triclinic In12RhV3O28 in P1, triclinic; r²SCAN; largest site-resolved magnetic moment 0.79 μB; net magnetization 0.00 T; ferromagnetic stabilization energy relative to the lowest competing magnetic order -4 meV per magnetic atom
orthorhombic Ca7CuPt24O48 in Cmmm, orthorhombic; r²SCAN (remark: the magnetic order is undecided); largest site-resolved magnetic moment 0.55 μB; net magnetization 0.01 T; ferromagnetic stabilization energy relative to the lowest competing magnetic order 0.0 meV per magnetic atom
rhombohedral cuprous ferrite; r2SCAN+U+rVV10; largest site-resolved magnetic moment 4.00 μB; net magnetization 0.00 T; ferromagnetic stabilization energy relative to the lowest competing magnetic order -11 meV per magnetic atom [expt.: ordered moment 4.4 μB (for Fe, by neutron diffraction), saturation moment per atom 1.25 μB (delafossite, rhombohedral, powder, in a saturating field, 8 K, pulsed-field magnetization)]
Bi4Ge5IrO18 in Pm; r²SCAN; largest site-resolved magnetic moment 1.14 μB; net magnetization 0.08 T
D03 Fe3Ga; r²SCAN; largest site-resolved magnetic moment 2.71 μB; net magnetization 1.84 T; magnitude of the spin polarisation P at the Fermi energy 72 %; ferromagnetic stabilization energy relative to the lowest competing magnetic order 113 meV per magnetic atom [expt.: ordered moment 1.5 μB (for Fe, 298 K, site A)]
tetragonal Cu3Se2 in P-421m, tetragonal; r²SCAN (remark: the magnetic order is undecided); largest site-resolved magnetic moment 0.11 μB; net magnetization 0.07 T; magnitude of the spin polarisation P at the Fermi energy 25 %; ferromagnetic stabilization energy relative to the lowest competing magnetic order 2 meV per magnetic atom
orthorhombic Pb31CrSe32 in Fmm2, orthorhombic; r2SCAN+rVV10 (remark: the magnetic order is undecided); largest site-resolved magnetic moment 3.63 μB; net magnetization 0.03 T; ferromagnetic stabilization energy relative to the lowest competing magnetic order 0.0 meV per magnetic atom
tetragonal CaCuF4 in I4/mcm, tetragonal; r²SCAN; largest site-resolved magnetic moment 0.77 μB; net magnetization 0.00 T; ferromagnetic stabilization energy relative to the lowest competing magnetic order -2 meV per magnetic atom
ZnNi3B4O10 in P1; r2SCAN+U; largest site-resolved magnetic moment 1.72 μB; net magnetization 0.00 T; ferromagnetic stabilization energy relative to the lowest competing magnetic order -3 meV per magnetic atom
monoclinic LiBa2Fe2N3 in C2/c, monoclinic; r²SCAN; largest site-resolved magnetic moment 2.48 μB; net magnetization 0.00 T; ferromagnetic stabilization energy relative to the lowest competing magnetic order -435 meV per magnetic atom
orthorhombic FeRh3O8 in Immm, orthorhombic; r²SCAN (remark: the magnetic order is undecided); largest site-resolved magnetic moment 1.48 μB; net magnetization 0.03 T; magnitude of the spin polarisation P at the Fermi energy 18 %; ferromagnetic stabilization energy relative to the lowest competing magnetic order 0.0 meV per magnetic atom
tetragonal ordered CeSe0.5S0.5 in P4/mmm, tetragonal; r²SCAN (remark: the magnetic order is undecided); largest site-resolved magnetic moment 1.06 μB; net magnetization 0.00 T; magnitude of the spin polarisation P at the Fermi energy 0.00 %
triclinic Zn8Fe4SbO4(PO4)7 in P1, triclinic; r2SCAN+U (remark: the magnetic order is undecided); largest site-resolved magnetic moment 3.52 μB; net magnetization 0.29 T; ferromagnetic stabilization energy relative to the lowest competing magnetic order 0.0 meV per magnetic atom
rhombohedral CoTiO3 (cobalt(II) titanate) in R32, rhombohedral; r²SCAN; largest site-resolved magnetic moment 2.47 μB; net magnetization 0.00 T; ferromagnetic stabilization energy relative to the lowest competing magnetic order -17 meV per magnetic atom [expt.: CoTiO3 (ilmenite, R-3): ordered moment 3.08 μB (for Co, 1.5 K, neutron powder diffraction)]
rhombohedral Ba7Sr8VO16 in R-3m, rhombohedral; r2SCAN0 (remark: the magnetic order is undecided); largest site-resolved magnetic moment 2.50 μB; net magnetization 0.00 T; ferromagnetic stabilization energy relative to the lowest competing magnetic order -1 meV per magnetic atom
Y7NbSi8O28 in P1; r²SCAN (remark: the magnetic order is undecided); largest site-resolved magnetic moment 1.02 μB; net magnetization 0.04 T; ferromagnetic stabilization energy relative to the lowest competing magnetic order 0.0 meV per magnetic atom